First-principles data

Crystal & Space group & Case & Functional & Remark & Result & experiment \\
\hline
Ag$_4$IrCu & I422 & - & DFT (PBEsol) & without LO-TO splitting & highest Γ-point phonon frequency 282 1/cm & - \\
Ba$_3$Sr$_3$Te$_2$Se$_4$ & C2 & - & HLE17 & - & orientationally averaged effective hole mass (harmonic average) 0.608 m₀ & - \\
Sr$_2$ZnTe$_2$F$_2$ & P-4m2 & - & DFT (r2SCAN) & - & mean atomic volume 24.0 A^3/atom & - \\
TiAs$_2$O$_6$H$_2$ & P-3 & - & evGW0@r2SCAN & - & calculated minimum direct band gap 5.650 eV & - \\
Ba2Zn2SiPb & P-6m2 & - & DFT (r2SCAN) & - & DOS within ~0.2 eV of E$_F$ 0.279 states/eV per atom & - \\
Rb2I2BrCl & Cm & - & HISS & - & mean atomic volume 44.6 A^3/atom & - \\
BaSrAsI & R3m & biaxially strained by -0.8% in the (11-20) plane & DFT (LDA) & - & strain energy 0.901 meV per atom; average in-plane stress (tensile positive) -0.490 GPa & - \\
TiPd$_4$ & I4/m & fixed TiCu$_4$ cell & DFT (PBEsol) & - & electrical resistivity at 300 K 33.8 μΩ·cm & - \\
TiW2CN2 & P3m1 & - & PET-OMat-S (machine-learned potential) & without LO-TO splitting & highest Γ-point phonon frequency 704 1/cm & - \\
Pt3VSe2Te6 & P3m1 & - & rVV10 & - & magnetization M 0.12 μ_B/atom & - \\
MgIn$_2$Te$_4$ & I-42m & - & AM05 & doubtful: it includes the strain energy of another functional's geometry & enthalpy of formation -0.44 eV/atom & - \\
KMgBi & P4/nmm & - & RS-DDH & - & calculated band gap E$_g$ 1.07 eV & band gap 0.02 eV (single crystal, 5.2 K, scanning tunnelling spectroscopy) \\